Simulation summary

## wurtzite BeS, pressure: 10 GPa
HSE06@PBE results
calculated smallest direct gap: 6.287 eV

## trigonal GeBiSb$_{3}$S$_{7}$ in P3m1, pressure: 2 GPa
PBE0@PBE results
remark: doubtful: the step to a band edge, which was taken from another method's bands, may not hold here
calculated smallest direct gap: 1.097 eV

## Ba2HfO4 in I4/mmm
HSE06 hybrid DFT results
calculated smallest direct gap: 5.186 eV

## cubic ordered Sn$_{0.5}$Si$_{0.5}$O$_{2}$ in F$\bar{4}$3m
GW (G₀W₀@PBE) results
calculated smallest direct gap: 6.090 eV

## Ba2ScNbO6 in P4/mmm
HSE06 hybrid DFT results
calculated smallest direct gap: 1.983 eV

## Ga4SeS3 in P3m1, +0.75% biaxial strain in the (0001) plane
GLLB-SC results
calculated smallest direct gap: 2.086 eV

## W3MoTe8 in P-6m2, +2.4% uniaxial strain along [11-20]
HSE06@PBE results
calculated smallest direct gap: 1.348 eV

## monoclinic ScCu$_{2}$InO$_{4}$ in C2/m, -1.5% strain applied along the [001] axis
GGA-PBEsol results
calculated smallest direct gap: 1.233 eV

## rhombohedral HgPbSTe in R3m
HSE03 results
calculated smallest direct gap: 0.559 eV

## tetragonal Au$_{8}$O$_{3}$S in P$\bar{4}$2m, +1.6% (001) biaxial strain
DFT-LDA results
calculated smallest direct gap: 0.412 eV

## Ga3As2Sb in Imm2
GGA-PBEsol results
remark: doubtful: the gap is so narrow that the bands may be crossed or inverted
calculated smallest direct gap: 0.051 eV

## orthorhombic ordered BaZr$_{0.5}$Ti$_{0.5}$O$_{3}$ in Amm2, using the Pb$_{2}$ZrTiO$_{6}$ cell parameters
GGA-PBE results
calculated smallest direct gap: 3.157 eV

## monoclinic Tl$_{3}$AsSe$_{2}$S in Cm, +0.75% (001) biaxial strain
HSE06@PBE results
calculated smallest direct gap: 0.767 eV

## rutile MgF$_{2}$
GLLB-SC results
calculated smallest direct gap: 12.46 eV
expt.: band gap = 12.4 eV (reflectance)

## pyrite-type RuS2 in Pa-3
GLLB-SC results
calculated smallest direct gap: 2.162 eV
expt.: smallest direct gap = 1.85 eV

## trigonal ordered Hf$_{0.5}$Zr$_{0.5}$S$_{1.5}$Se$_{0.5}$ in P3m1, -1% strain applied along the [0001] axis
GW (G₀W₀@PBE) results
calculated smallest direct gap: 2.064 eV

## tetragonal MgSnO$_{2}$ in P4mm, pressure: 4 GPa
PBE0@PBE results
calculated smallest direct gap: 3.108 eV

## ScInN2 in P4/mmm, at 4.5 GPa
HSEsol results
calculated smallest direct gap: 1.927 eV

## LaYH6O6 in P-6, -2.4% biaxial strain in the (0001) plane
HSE06@PBE results
calculated smallest direct gap: 5.571 eV

## orthorhombic Ti$_{2}$N$_{2}$O in Cmc2$_{1}$, -2% (100) biaxial strain
WC results
calculated smallest direct gap: 2.211 eV

## cubic Na$_{3}$SbO$_{4}$ in P$\bar{4}$3n, -1% (111) biaxial strain
HSE06@PBE results
calculated smallest direct gap: 4.087 eV

## willemite-II Si$_{3}$N$_{4}$
HSE06@PBE results
calculated smallest direct gap: 5.704 eV
expt.: Si3N4 (Fd-3m): band gap = 5.05 eV

## cubic TlPbI$_{3}$ in Pm$\bar{3}$m
revPBE results
calculated smallest direct gap: 1.568 eV
expt.: TlPbI3 (Cmcm): band gap = 2.23 eV (powder, 295 K, diffuse reflectance)

## Pb7GeO8 in Cm, +2% biaxial strain in the (001) plane, other dimensions held
GGA-PBE results
calculated smallest direct gap: 1.166 eV